We ran r2SCAN on Nb2WB6 [#166] and found that its average volume per atom is 9 Å³ per atom. When VNbO4 [C2/m] is calculated with HSE06, the average volume per atom is 13 Å³ per atom. We ran PBEsol on La3Ni4In2 [#12] and found that its average volume per atom is 21 Å³ per atom. When ordered Ba0.5Sr0.5Te [#160] is calculated with PET-MAD-S 1.6 (machine-learned potential), the average volume per atom is 41 Å³ per atom. We ran PET-OMat-S+D3(BJ) (machine-learned potential) on BaCuAs [#109] and found that its average volume per atom is 24 Å³ per atom. When La4Co2Zn2Cd [#10] is calculated with r2SCAN, the average volume per atom is 24 Å³ per atom. When YbAuIn2 [#63] is calculated with r2SCAN, the average volume per atom is 23 Å³ per atom. Experiment gives it a volume of 23.16 Å³/atom (diffraction). When Ba4Au3Zn [#25] is calculated with r2SCAN, the average volume per atom is 34 Å³ per atom. We ran PET-OMAD-S (machine-learned potential) on Sc2Ag2Ti2Se7S [Cm] and found that its average volume per atom is 23 Å³ per atom. When La2Y2LuP5 [#12] is calculated with r2SCAN, the average volume per atom is 25 Å³ per atom. We ran PET-OMAD-S (machine-learned potential) on Nb4BC7 [P-6m2] (remark: doubtful: it relaxed to a cell whose proportions differ from the given one's by over 8%) and found that its average volume per atom is 9 Å³ per atom. When Zr2WGe2 [#127] is calculated with r²SCAN+SOC, the average volume per atom is 18 Å³ per atom.